O4 Tl2 W1 [Fddd], (1 3 1)-oriented surface by r²SCAN+rVV10 => surface energy 0.26 J/m^2
rock-salt TiN [Fm-3m] by r²SCAN => cell volume per atom 9.5 Å^3/atom [expt.: volume 9.49 Å³/atom (diffraction)]
Al1 In1 O3 [R3c] by r²SCAN => ρ_calc 6.20 g/cm3, energy relative to competing phases 60 meV/atom, E_coh 5.42 eV/atom
Al2 Fe3 Nb3 [C2/c] by r²SCAN => average vacancy-set energy 2.20 eV
La2Mo2O9 [P1] by HSE => calculated E_gap 4.15 eV
Mg2 O3 Zn1 [Cmcm], (0 1 0)-oriented surface by r²SCAN => ionisation energy 4.51 eV
C4 Hf1 Nb2 Sc1 [P2/m] by r²SCAN => net spin moment 0.00 Bohr magnetons per atom
Ca1 Ni4 Sn1 [F-43m], (1 0 0)-oriented surface by r²SCAN (remark: on (100), with the saddle 0.14 eV below the gas) => energy barrier for dissociating gaseous NH3 on the surface (r²SCAN) 0.00 eV
InPSe2S2 [P1] by HSE06+D3 => net spin moment 0.00 Bohr magnetons per atom
Ge1 Ni1 O6 Te1 [P-31c] by r²SCAN+U => bulk modulus B 160 GPa
O12 Pb4 Ti1 Zr3 [Pm] by the study of doping limits (r²SCAN, against HSE06's band edges) => upper limit of the Fermi level under n-type doping, measured down from the CBM 1.14 eV
Al2 Fe6 Hf1 Zr3 [P3m1] by r²SCAN => average vacancy-set energy 2.86 eV
Ni1 Pt3 Zn4 [I4/mmm], (1 0 1)-oriented surface, sites: 1 by RPA, on RPBE's structures => adsorption energy ΔE_ads of H at the random-phase approximation (RPA) level -0.43 eV
LiIr2Si [Fm-3m] by BEEF-vdW => net spin moment 0.00 Bohr magnetons per atom
Al1 In3 S8 Tl4 [P4/nbm] by HSE06 with spin-orbit coupling where it matters, averaged at 300 K, over all directions => direction-averaged hole mass from HSE06 0.59 m_e
Ga1 Na3 O8 P2 [P-1] by HSE => calculated smallest direct band-gap energy Eg,dir 6.24 eV